Simulation summary

Within PBEsol, tetragonal perovskite BaTiO3 (+1% isotropic strain within the (001) plane) is found to have a computed bandgap of 1.80 eV. Experiment gives unstrained BaTiO3 (perovskite, P4mm) a band gap of 3.3 eV (approximate).

Within HSE06@PBE, In2AlGaO6 (indium aluminum gallium oxide) in R3, No. 146 is found to have a computed bandgap of 3.68 eV.

SiCO4 in P21, No. 4 was studied in HSE06@PBE, where its computed bandgap equals 8.47 eV.

Within rev-vdW-DF2, Hg2ClI in I4mm (+3% uniaxial strain along [110], other dimensions held) is found to have a computed bandgap of 1.55 eV.

ZrTiO4 (zirconium titanium oxide) in I-4m2, No. 119 (-0.8% isotropic strain within the (001) plane) was studied in HSE06, where its computed bandgap equals 3.68 eV. In the lab, unstrained ZrTiO4 (alloy, Pbcn) shows a band gap of 3.65 eV (diffuse reflectance at room temperature).

Zn8S5Se3 in P3m1 (+2% biaxial strain in the (0001) plane) was studied in LDA, where its computed bandgap equals 1.23 eV.

AlB4N3As2 in Cm, No. 8 (same cell size and shape as AlB4N3P2) was studied in PBEsol, where its computed bandgap equals 0.00 eV.

Within PBEsol, Ti4CN3 in R-3m, No. 166 (-0.75% isotropic strain within the (0001) plane) is found to have a computed bandgap of 0.00 eV.

Zr2Sn2S7Se in P3m1, No. 156 (under 0.5 GPa) was studied in r2SCAN+D3(BJ), where its computed bandgap equals 0.76 eV.

HfNb3O8 (hafnium niobium oxide) in Immm, No. 71 (-2.4% isotropic strain within the (001) plane) was studied in PBE, where its computed bandgap equals 0.00 eV.

Within HSE06@PBE, In8P7As in Cm, No. 8 (-3% isotropic strain within the (010) plane) is found to have a computed bandgap of 1.14 eV.

HfOTe in P3m1, No. 156 was studied in LDA (VWN), where its computed bandgap equals 0.00 eV.

ScInN2 (scandium indium nitride) in R-3m, No. 166 was studied in r²SCAN, where its computed bandgap equals 2.26 eV.

La4CuAlO8 (lanthanum copper aluminum oxide) in C2/m, No. 12 (+1.2% isotropic strain within the (010) plane) was studied in PBEsol, where its computed bandgap equals 0.39 eV.

Within GW (G0W0 from PBE), HfPtSe4 (hafnium platinum selenide) in P2/m, No. 10 (+1% isotropic strain within the (100) plane) is found to have a computed bandgap of 0.84 eV.

Within r²SCAN, GaAlS3 (gallium aluminum sulfide) in C2/m, No. 12 is found to have a computed bandgap of 1.97 eV.